DFT results

1. BaGaBO3F2 in #176: DFT (PBEsol) average volume per atom 12 Å³ per atom [observed: volume = 12.54 Å³/atom (diffraction)]
2. Mg3Pt2Ag in #123: hybrid DFT (HSE06) average volume per atom 16 Å³ per atom
3. IrSnSe in P21/c: DFT (r2SCAN) electron band mass 2.07 m_e
4. BaZn2InSn in #119, in the BaAu2InSn lattice: hybrid DFT (HSE06) density of electronic states g(E) within roughly 0.2 eV on either side of the Fermi level 0.352 states/eV per atom
5. Sc2Ni2Ge in #71: DFT (PBEsol) B_0 127 GPa
6. BaCu4As2 in #65, under biaxial strain of +1.2% in the (100) plane: DFT (LDA) density of electronic states g(E) within roughly 0.2 eV on either side of the Fermi level 0.373 states/eV per atom
7. Cd3HgSe4 in #215: DFT (r2SCAN) lowest zone-centre optic mode frequency (negative when imaginary) 26.40 cm^-1
8. AuInSe2 in #5: evGW0@PBEsol calculated band-gap energy 1.5 eV